Calculated properties

Crystal & Symmetry & System & Method & Remark & Result & experiment \\
\hline
ordered AlAs$_{0.5}$Sb$_{0.5}$ & P-4m2, no. 115 & - & r2SCAN & - & volume 26.1 A^3/atom & - \\
Ga$_3$ScO$_6$ & Cm, no. 8 & -1.2% biaxial strain parallel to (001) & PBEsol & doubtful & hole conductivity effective mass (directional harmonic mean) 3.617 m_0 & - \\
ReO3-type WO$_3$ & - & +1% equibiaxial strain in (001), other strain components zero & PBEsol & doubtful & lowest zone-centre optic mode frequency (negative when imaginary) -333.6 1/cm & - \\
MoSnS$_2$Se$_2$ & - & nanosheet, using the ZrSnS$_2$Se$_2$ cell parameters & HSE06 & - & theoretical VBM–CBM gap 0.00 eV & - \\
NiAs-type CrSb & P6$_3$/mmc, no. 194 & at 10 GPa & MACE-MPA-0 (machine-learned potential) & - & lowest zone-centre optic mode frequency (negative when imaginary) 149.6 1/cm & - \\
ordered Sn$_{0.6}$Si$_{0.4}$ & R3m, no. 160 & - & PBEsol & - & density ρ 4.816 g/cc; average nearest-neighbor distance ⟨d$_{NN}$⟩ 2.568 angstrom; a 4.312 angstrom; c-axis length 52.96 angstrom; mean distance between the tin site and the 4 closest atoms 2.684 angstrom & - \\
ordered AlP$_{0.8}$As$_{0.2}$ & R3m, no. 160 & - & PET-MAD-S 1.6 (machine-learned potential) & without LO-TO splitting & highest optical phonon frequency at Γ 479 1/cm & - \\
MoAs & I4$_1$md, no. 109 & - & PBEsol & - & a 3.326 angstrom; c-axis length 11.50 angstrom; density ρ 8.918 g/cc; average nearest-neighbor distance ⟨d$_{NN}$⟩ 2.535 angstrom; shortest Mo–X distance (X in the first shell) 2.535 angstrom; maximum first-shell bond length around molybdenum 2.548 angstrom & - \\
Sr3HfSnO7 & I4mm & +1.5% biaxial strain in the (001) plane & revPBE & - & average electron effective mass 0.48 m_0 & - \\
perovskite SrCoO$_3$ & - & - & PBEsol & - & magnetization M 0.50 μ_B/atom & saturation moment per atom = 0.5 μB (cubic perovskite) \\
ordered SnS$_{0.5}$Se$_{1.5}$ & P-3m1, no. 164 & +1% equibiaxial strain in (0001), other strain components zero & PBE+D3(BJ) & - & average electron effective mass 0.29 m_0 & - \\
ordered Ta$_{0.5}$Nb$_{0.5}$VSi$_2$ & Pmmm, no. 47 & using the TaZr$_2$NbSi$_4$ cell parameters & PBEsol & - & average nearest-neighbor distance ⟨d$_{NN}$⟩ 2.653 angstrom; mean distance between the vanadium site and the 12 closest atoms 2.882 angstrom & - \\